HSE06 gives TaAg₂Ga₃ (P4mm, no. 99) an atomic volume of 17.3 A^3/atom.

BEEF-vdW predicts that Au₂AgAl (Immm, no. 71) (remark: doubtful: it relaxed to a cell whose proportions differ from the given one's by over 8%) has an atomic volume of 17.8 A^3/atom.

PBE0 predicts that KZn2BO3Cl2 (R32) (-0.75% biaxial strain in the (0001) plane) has an atomic volume of 21.0 A^3/atom.

vdW-DF3-opt2 gives In₂PbGeTe₂ (Cm, no. 8) ((001)-plane biaxial strain: +2%) an atomic volume of 35.8 A^3/atom.

HSE03 predicts that RhNiAl₂ (Cmmm, no. 65) (remark: doubtful: it relaxed to a cell whose proportions differ from the given one's by over 8%) has an atomic volume of 12.6 A^3/atom.

BEEF-vdW gives ordered In₀.₈Al₀.₂Sb (Imm2, no. 44) an atomic volume of 35.9 A^3/atom.

MACE-MPA-0 (machine-learned potential) gives Ti₄Ag₃Hg (I4/mmm, no. 139) an atomic volume of 17.5 A^3/atom.

r2SCAN+D3(BJ) predicts that KTl₂TaSe₄ (I4̄2m, no. 121) has an atomic volume of 30.9 A^3/atom.

optPBE-vdW predicts that ordered W₀.₅Mo₀.₅ (Cmme, no. 67) has an atomic volume of 16.1 A^3/atom.

PET-OMat-S (machine-learned potential) gives Al₃NPAs (Imm2, no. 44) ((001)-plane biaxial strain: -1%) an atomic volume of 17.3 A^3/atom.

optB88-vdW gives ordered MgSe₀.₅Te₀.₅ (P3m1, no. 156) an atomic volume of 30.8 A^3/atom.

vdW-DF-cx gives ScAlSi (I4₁md, no. 109) an atomic volume of 18.2 A^3/atom.

LDA predicts that Au₃ZnAl₂ (P4/mmm, no. 123) has an atomic volume of 15.4 A^3/atom.

HSE06 gives In₄NP₃ (R3m, no. 160) ((0001)-plane biaxial strain: +1%) an atomic volume of 23.3 A^3/atom.

SevenNet-l3i5 (machine-learned potential) predicts that SrRuRhP₂ (I4̄m2, no. 119) has an atomic volume of 18.7 A^3/atom.

r2SCAN+D3(BJ) gives gallium monobromide (C2/m, no. 12) an atomic volume of 31.7 A^3/atom.

r2SCAN gives CsAlS₂ (C2/c, no. 15) (uniaxial strain ε = +0.8% along [010]) an atomic volume of 31.4 A^3/atom.

r2SCAN+D3(BJ) predicts that ordered HfS₁.₅Te₀.₅ (Pm, no. 6) has an atomic volume of 25.0 A^3/atom.

PBEsol gives ordered In₀.₂₅Ga₀.₅Al₀.₂₅Sb (C2/m, no. 12) an atomic volume of 24.3 A^3/atom.

PBEsol predicts that LuPd₄In (F4̄3m, no. 216) has an atomic volume of 17.2 A^3/atom.

r2SCAN predicts that In2Ga2AsSb3 (Pmm2) (+2% biaxial strain in the (100) plane) has an atomic volume of 31.2 A^3/atom.

r2SCAN+D3(BJ)-ATM predicts that Cs₅CuO₂Te (P4/mmm, no. 123) (under an applied pressure of 1.5 GPa) has an atomic volume of 34.9 A^3/atom.

r2SCAN+D3(BJ) gives MgSnO₂ (I4mm, no. 107) ((100)-plane biaxial strain: +1%) an atomic volume of 16.8 A^3/atom.

PET-OMat-S (machine-learned potential) predicts that NbZn₂Ga (P4/mmm, no. 123) (uniaxial strain ε = -2.25% along [100]) has an atomic volume of 15.3 A^3/atom.

r2SCAN predicts that Mn2Co (P-3m1) (remark: doubtful) has an atomic volume of 12.7 A^3/atom.

PET-OMAD-S (machine-learned potential) predicts that Al5N2As2Sb (R3m) has an atomic volume of 18.1 A^3/atom.

HSE06 predicts that AgCuTlInSe₄ (I4̄, no. 82) has an atomic volume of 26.9 A^3/atom.

rev-vdW-DF2 predicts that Mo2VC2 (R-3m) has an atomic volume of 11.1 A^3/atom.

PBEsol gives ordered CuIn₀.₅Al₀.₅Se₂ (I4̄, no. 82) an atomic volume of 22.7 A^3/atom.

r2SCAN gives Cs₂YbCl₄ (I4/mmm, no. 139) an atomic volume of 35.8 A^3/atom.

PET-OMat-S (machine-learned potential) predicts that Si₃GeSn₂ (I4̄m2, no. 119) ((001)-plane biaxial strain: +3%) has an atomic volume of 26.8 A^3/atom.

MS-B86bl gives t-zirconium(IV) oxide (uniaxial strain ε = +1% along [001]) an atomic volume of 11.6 A^3/atom. Measurements on unstrained ZrO2 (P42/nmc) find a volume of 11.16 Å³/atom (diffraction).